* CaNbO4 (P21/c): HSE volume 12.3 Å³/atom
* Se4V2Zr (C2/m): r2SCAN+rVV10 volume 21.1 Å³/atom
* weberite-type La3NbO7 (Pnma): r²SCAN volume 15.1 Å³/atom; vs experiment: volume 14.94 Å³/atom (diffraction)
* MoSe16W7 (P-6m2): r2SCAN+rVV10 volume 20.7 Å³/atom
* Bi4Cs3 (Immm): r2SCAN+rVV10 volume 49.6 Å³/atom
* Bi7Lu8O32Ta (C2): r2SCANh volume 12.4 Å³/atom
* InOF (indium oxide fluoride) (Pmn21): HSE volume 13.7 Å³/atom; vs experiment: InOF (Fddd): volume 12.48 Å³/atom (diffraction)
* Cd(IO3)F (P212121): HSE volume 14.9 Å³/atom
* Co3Fe2Ge (Immm): r²SCAN volume 11.6 Å³/atom
* Ga3NiY4 (Pmm2): r²SCAN volume 23.0 Å³/atom
* FePO4·H2O (C2/c): r2SCAN+U volume 9.8 Å³/atom
* TiNb5C5 (Cm): GGA-PBEsol volume 11.8 Å³/atom
* BiO6Y3 (R-3): HSE volume 15.4 Å³/atom
* MgAlO(PO4) (Pnnm): r²SCAN volume 11.5 Å³/atom
* Cd4MgO5 (I-4): r²SCAN volume 15.2 Å³/atom
* Ir5La7 (C2/m): r2SCAN+rVV10 volume 27.5 Å³/atom